rhombohedral Zr2W2C3 (R3m), vanadium on the W site (site 1 of 2), on 1 of 8 sublattice sites by PET-OMat-S (machine-learned potential) -> energy of substitution -0.53 eV
W2MoS3Se3 (Cm), sheet, 2 layers by r²SCAN+D3(BJ) (remark: doubtful) -> E_vac − E_CBM 3.78 eV
monoclinic Co6Pd (100) (C2/m), 8.4 Å thick film by vdW-DF-C09 -> density of states within about 0.2 eV of the Fermi energy 1.119 states/eV per atom, DOS spin polarization near E_F -71.87 %, maximum site-projected spin moment 1.887 Bohr magnetons
tetragonal PtAl (110) (P4/mmm), 6.8 Å thick film by PBE -> E_surf 0.91 J/m2
tetragonal zirconia, neutral Zr vacancy defect (v_{Zr}), 24-atom simulation cell by rSCAN -> net spin magnetisation per cell 4 Bohr magnetons, maximum site-projected spin moment 0.681 Bohr magnetons
trigonal YScInN3 (P3m1), Zr on the Y site (Zr_{Y}), on 1 of 4 sublattice sites by LDA -> computed widest DOS gap near the Fermi level E_F 0.903 eV, computed E_LUMO − E_HOMO 0.000 eV
MnCo (P-6m2), (11-20) surface, 8.5 Å film by PBEsol (remark: doubtful) -> E_surf 3.89 J/m2
Ti4CN (F222) by MACE-MPA-0 (machine-learned potential) -> atomic volume 13.1 Å^3/atom
zinc aluminate spinel (Fd-3m), neutral Zn vacancy defect (v_{Zn}), 28-atom simulation cell by PBEsol -> net spin magnetisation per cell 2 Bohr magnetons, maximum site-projected spin moment 0.349 Bohr magnetons
rhombohedral ScRu (R-3m), ε_biaxial = +2%, strain plane (111) by PBEsol -> density of states within about 0.4 eV of the Fermi energy 0.841 states/eV per atom
PbCdTe2 (R3m) by LDA -> m_h* (harmonic average over directions) 0.390 m_0
monoclinic Ca2Si2As3Br3 (010) (Cm), 4.1 Å thick film by PBEsol -> average nearest-neighbor distance ⟨d_NN⟩ 2.440 angstrom, slab thickness between the outermost nuclei 3.401 angstrom, smallest interatomic separation 2.196 angstrom
monoclinic ordered Zr0.5Ti0.5Si2 (P2/c) by r2SCAN -> enthalpy of formation -0.49 eV/atom
trigonal ordered Sn0.125Si0.375Ge0.5 (P3m1), Bi on the Ge site (Bi_{Ge}) (site 3 of 4), on 1 of 16 sublattice sites by PBE (remark: doubtful: it includes the strain energy of another functional's geometry) -> energy of substitution 1.26 eV
orthorhombic Sc2In2AlN5 (010) (Imm2), 9.1 Å thick film by optB88-vdW (remark: doubtful: it includes the strain energy of another functional's geometry) -> E_surf 1.07 J/m2
trigonal AuCuSnBi (P3m1), Sb on the Sn site (Sb_{Sn}), on 1 of 9 sublattice sites by SCAN -> density of states within about 0.4 eV of the Fermi energy 0.352 states/eV per atom
orthorhombic ordered Sn0.25Si0.75O2 (Immm), Ga on the Si site (Ga_{Si}) (6-fold site), on 1 of 12 sublattice sites by r2SCAN -> energy of substitution 4.00 eV
sperrylite (platinum diarsenide) by PBEsol -> bulk elastic modulus 155 GPa; vs experiment: bulk modulus = 224 GPa (cubic pyrite, powder, synchrotron X-ray diffraction in diamond anvil cell)
orthorhombic ordered Si0.5Ge0.5 (100) (Pmma), 9.9 Å slab, dangling bonds saturated with H by PBE -> computed direct gap E_g,dir 1.151 eV
PdPtGeSi (Pmn21) by MACE-MPA-0 (machine-learned potential) -> isotropic shear modulus μ (Hill approximation) 50.40 GPa, Hill-averaged Young's modulus 135.4 GPa, maximum zone-centre phonon frequency ω_max of the modelled cell 339.6 cm^-1, alloy formation enthalpy from the Pmn21 parent compounds Pd2GeSi and Pt2GeSi -15.23 meV per atom, Voigt-Reuss-Hill Poisson ratio ν_VRH 0.343, longitudinal sound velocity v_l (polycrystalline) 4.463 km/s
hexagonal PdAg3 (11-20) (P-6m2), 7.0 Å thick film by MACE-MPA-0 (machine-learned potential) -> E_surf 0.99 J/m2
tetragonal MoWFe2Ga4Ge4 (I-42m) by LDA -> enthalpy of formation -0.03 eV/atom
cubic TaRu3 (111) (Pm-3m), 6.7 Å thick film by PBEsol -> density of states within about 0.2 eV of the Fermi energy 1.207 states/eV per atom
trigonal InScO3 (11-20) (P3m1), 8.4 Å thick film by PBEsol -> E_vac − E_CBM 3.79 eV
rhombohedral bismuth phosphide (BiP) (R3m), (11-20) facet, 8.1 Å thick film by PW91 -> E_vac − E_F 3.97 eV
trigonal TaVC (P3m1), neutral vanadium self-interstitial, relative to the pure elements, supercell of 27 atoms by SevenNet-l3i5 (machine-learned potential) -> energy of formation 2.70 eV
CdPO3, sheet by PBEsol -> ionization potential (IP) 7.63 eV
rhombohedral Sn2CGe (R3m), P on the Ge site (P_{Ge}), 25% P doping by PBE -> a-axis length 3.977 angstrom, cell length c 19.91 angstrom, mean distance between the dopant and its 4 nearest neighbours 2.600 angstrom, relative change in mean atomic volume -0.558 %
cubic Cs2AgAlCl6 (Fm-3m), neutral Cs vacancy defect (v_{Cs}), 40-atom simulation cell by PBE+D3(BJ) -> maximum site-projected spin moment 0.109 Bohr magnetons
orthorhombic ordered Ge0.8Si0.2 (Imma), neutral Si vacancy defect (v_{Si}), 30-atom simulation cell by PBEsol -> mean outward displacement of first-shell atoms from the defect site -0.305 angstrom, maximum host-atom displacement 0.411 angstrom
SnGe3Te4 (Cm), neutral Te vacancy (site 1 of 3), 24-atom cell, from the pure elements by PBE -> energy of formation 2.04 eV
tetragonal Ga5P2As2Sb (100) (I-4m2), 8.0 Å thick film by PBEsol -> E_surf 0.69 J/m2